Calculated properties

## TiCoPtZn intermetallic (#216)
LDA results
remark: not the ground state
net magnetic moment: 0.15 μB/atom

## MnFe2MgN (manganese iron magnesium nitride) (#123)
HSE results
net magnetic moment: 1.64 μB/atom

## Ti2MnAu9 intermetallic (#123)
GGA-PBEsol results
remark: doubtful
net magnetic moment: 0.63 μB/atom

## Fe2Au6Li intermetallic (#12), keeping the Fe2Au6Cu lattice
r²SCAN+SOC results
net magnetic moment: 0.75 μB/atom

## CoRhCl6 (cobalt rhodium chloride) (#148), at p = 12 GPa
MN12-SX results
net magnetic moment: 0.00 μB/atom

## SrRuO3 (strontium ruthenium oxide) (#140), at p = 1.5 GPa
GGA-PBEsol results
net magnetic moment: 0.32 μB/atom
measured: SrRuO3 (GdFeO3-type orthorhombic perovskite, Pnma) at ambient pressure: saturation moment per atom = 0.32 μB (approximate)

## Ti2Si2O7 (#12), +0.75% uniaxial strain parallel to [010]
LDA results
net magnetic moment: 0.13 μB/atom

## MnAg3 intermetallic (#221), keeping the MnPt3 lattice
GGA-PBEsol results
net magnetic moment: 1.03 μB/atom

## CrMo2O8 (chromium molybdenum oxide) (#164), keeping the WMo2O8 lattice
LDA results
net magnetic moment: 0.18 μB/atom

## Mn3Fe3Co2Ni2 intermetallic (#99), -2.25% (001) biaxial strain
optB88-vdW results
remark: doubtful
net magnetic moment: 0.64 μB/atom

## Ti2SiCrC4 (#156), keeping the Ti2SiMoC4 lattice
v2-sregTM results
net magnetic moment: 0.25 μB/atom

## RaMoF6 (R-3m), -2% biaxial strain in the (11-20) plane
r²SCAN results
net magnetic moment: 0.25 μB/atom

## MnPt3 intermetallic (#123), +2.4% (001) biaxial strain
AM05 results
net magnetic moment: 0.00 μB/atom
measured: unstrained MnPt3 (Pm-3m): saturation moment per atom = 1.01 μB

## MgVO3 (magnesium vanadium oxide) (#148), magnetic moments reversed on every other (10-10) plane
LDA results
net magnetic moment: 0.00 μB/atom

## IrAuF6 (iridium gold fluoride) (#148)
LDA results
net magnetic moment: 0.11 μB/atom

## Ti2FeN (titanium iron nitride) (#166)
PBEsol+SOC results
net magnetic moment: 0.26 μB/atom